| Crystal | Symmetry | Case | Functional | Remark | Volume [Å³/atom] | lab value |
|---|---|---|---|---|---|---|
| CoPdMnNi | R-3m | superlattice with a 2 + 2 repeat | r2SCAN | doubtful | 12.8 | - |
| CrMoP2 | P-3m1 | superlattice with a 1 + 1 repeat | PBEsol | - | 13.1 | - |
| Sc2AsS | R-3m | - | r2SCAN | - | 19.1 | - |
| VCoSiGe | P21/m | 2 + 2 superlattice | r2SCAN | - | 12.8 | - |
| LaAu4In | F-43m | - | PET-OMat-S (machine-learned potential) | - | 21.8 | - |
| MoPt2-type VPt2 | - | - | LDA | - | 13.9 | volume = 14.39 Å³/atom (diffraction) |
| MnCoPtAl | F-43m | - | PBEsol | - | 12.9 | - |
| TlAgSe | P4/nmm | - | HSE06 | - | 26.5 | TlAgSe (Pnma): volume = 25.11 Å³/atom (diffraction) |
| CdZr3 | I4/mmm | - | PET-MAD-S 1.6 (machine-learned potential) | - | 22.3 | - |
| Ag2SiSSe2 | Cmc21 | - | LDA | - | 21.8 | - |
| Ta2RhCu5 | Amm2 | - | PBEsol | - | 13.3 | - |
| SnSi3 | I-42d | - | PBEsol | - | 23.1 | - |